DFT results

We ran r2SCAN+D3(BJ) on Ca2SrTi2O7 [I4/mmm] (remark: without LO-TO splitting) and found that its highest Γ-point phonon frequency is 720 1/cm.
We ran DFT (r2SCAN) on GeSi₃ [P4̄m2] (under an applied pressure of 0.5 GPa) (remark: without LO-TO splitting) and found that its highest Γ-point phonon frequency is 498 1/cm. As measured, Si0.75Ge0.25 (diamond-type random alloy, Fd-3m) has a highest zone-centre phonon of 502 cm⁻¹ (film, 300 K, Raman scattering).
We ran vdW-DF on LiCuSe [P6̄m2] (remark: without LO-TO splitting) and found that its highest Γ-point phonon frequency is 217 1/cm.
When Sc2InC [R-3m] is calculated with DFT (r2SCAN) (remark: without LO-TO splitting), the highest Γ-point phonon frequency is 510 1/cm.
When SrCaSb [I4/mmm] (under an applied pressure of 2 GPa) is calculated with DFT (PBEsol) (remark: without LO-TO splitting), the highest Γ-point phonon frequency is 223 1/cm.
When Ba2Y2O5 [C2/m] is calculated with DFT (PBEsol) (remark: without LO-TO splitting), the highest Γ-point phonon frequency is 504 1/cm.
We ran DFT (r2SCAN) on Mg₂STe [I4̄2d] (remark: without LO-TO splitting) and found that its highest Γ-point phonon frequency is 330 1/cm.
We ran PET-OMAD-S (machine-learned potential) on Cr4Ru [I4/m] (-1% biaxial strain in the (001) plane) (remark: without LO-TO splitting) and found that its highest Γ-point phonon frequency is 307 1/cm.
We ran DFT (r2SCAN) on InGa₂NAs₂ [Cm] (remark: without LO-TO splitting) and found that its highest Γ-point phonon frequency is 563 1/cm.
When Hg₃SSe₂ [Cmc2₁] is calculated with PET-OMat-S+D3(BJ) (machine-learned potential) (remark: without LO-TO splitting), the highest Γ-point phonon frequency is 255 1/cm.
We ran PET-OMAD-S (machine-learned potential) on δ′-Ti₂N [I4₁/amd] (under biaxial strain of -3% in the (100) plane) (remark: without LO-TO splitting) and found that its highest Γ-point phonon frequency is 735 1/cm.
When Co₂Fe₃ [C2/m] is calculated with MEAM (force field) (remark: without LO-TO splitting), the highest Γ-point phonon frequency is 300 1/cm.
We ran DFT (LDA) on Cd3PbTe4 [Pmm2] (remark: without LO-TO splitting) and found that its highest Γ-point phonon frequency is 157 1/cm.
When Cd4ZnS4Se [R3m] (+2.4% biaxial strain in the (0001) plane) is calculated with DFT (r2SCAN) (remark: without LO-TO splitting), the highest Γ-point phonon frequency is 313 1/cm.
When BaPbTe2 [R-3m] is calculated with PET-OMAD-S (machine-learned potential) (remark: without LO-TO splitting), the highest Γ-point phonon frequency is 103 1/cm.
We ran DFT (LDA) on Ga₂AlPAs₂ [I4̄m2] (remark: without LO-TO splitting) and found that its highest Γ-point phonon frequency is 393 1/cm.
When BiSeBr [P2₁/m] (+2.25% shear deformation between [010] and [100]) is calculated with DFT (LDA) (remark: without LO-TO splitting), the highest Γ-point phonon frequency is 186 1/cm. Measurements on BiSeBr (Pnma) find a highest zone-centre phonon of 180 cm⁻¹ (film, Raman).
We ran r2SCAN+D3(BJ) on BBr₃ [P6₃/m] (under an applied pressure of 3 GPa) (remark: without LO-TO splitting) and found that its highest Γ-point phonon frequency is 803 1/cm.
When LaLi2InO4 [P-3m1] is calculated with DFT (PBEsol) (remark: without LO-TO splitting), the highest Γ-point phonon frequency is 868 1/cm.
We ran DFT (r2SCAN) on Ga3PAs2 [Cmc21] (remark: without LO-TO splitting) and found that its highest Γ-point phonon frequency is 366 1/cm.
When CaPdAl₆ [P4/mmm] (under biaxial strain of -2.4% in the (001) plane) is calculated with HISS (remark: without LO-TO splitting), the highest Γ-point phonon frequency is 409 1/cm.
We ran DFT (PBEsol) on Hf₂Au₃Rh [P4mm] (remark: without LO-TO splitting) and found that its highest Γ-point phonon frequency is 171 1/cm.
When Zr₃Zn₂In [P4/mmm] is calculated with DFT (r2SCAN) (remark: without LO-TO splitting), the highest Γ-point phonon frequency is 195 1/cm.
When Cd6MgS7 [R3m] is calculated with DFT (r2SCAN) (remark: without LO-TO splitting), the highest Γ-point phonon frequency is 376 1/cm.